formula	symmetry	method	remark	calculated E_gap [eV]	experimental value
Ba2GeSe2S2	P2_1/m	r2SCAN+rVV10	-	2.3	-
La2ZnCoO6	R-3	r2SCAN+U	-	1.6	-
AgCr4SnSe8	F-43m	DFT-r2SCAN	-	0.0	-
NiPdAu2O4	C2/m	r2SCAN+U	-	0.0	-
Tl2GeS3	P-1	r2SCAN+rVV10	-	1.7	band gap 2.3 eV
Cu6SnWS8	F-43m	DFT-r2SCAN	-	0.8	-
Ba3PtO4	I4/mmm	DFT-r2SCAN	-	2.1	-
Ba2CdS3	Pnma	r2SCAN+rVV10	-	2.6	-
BiGeSbO6	P312	DFT-r2SCAN	-	3.0	-
Cu2MgSnTe4	P-42m	r2SCAN+rVV10	-	0.0	-
Li2GeO3	Cmc2_1	DFT-r2SCAN	-	4.5	optical gap 6.0 eV
Bi3In3Se8	R-3m	r2SCAN+rVV10	-	0.0	-
C6H10N4O8S2Zn	P-1	r2SCAN+rVV10	-	5.2	-
HfSnO3	R-3	r2SCAN+rVV10	-	2.5	-
SrV(AsO4)2	C2/m	r2SCAN+U	-	1.5	-
PtSn3S8	R-3m	r2SCAN+rVV10	-	1.1	-
alpha-BeSO4	-	DFT-r2SCAN	-	7.9	-
CaH4P2O8	P-1	DFT-r2SCAN	-	6.5	-
Bi2P4O13	C2/c	DFT-r2SCAN	-	5.4	-
pyrite-type NiSe2	-	DFT-r2SCAN	-	0.4	-
samsonite (Ag4MnSb2S6)	-	DFT-r2SCAN	-	1.4	-
K2Sm2IrO7	R-3c	DFT-r2SCAN	4f levels left out	1.0	-
PrOBr	P4/nmm	DFT-r2SCAN	4f levels left out	5.0	-
CaPt2AlSi	P4/nmm	DFT-r2SCAN	-	0.0	-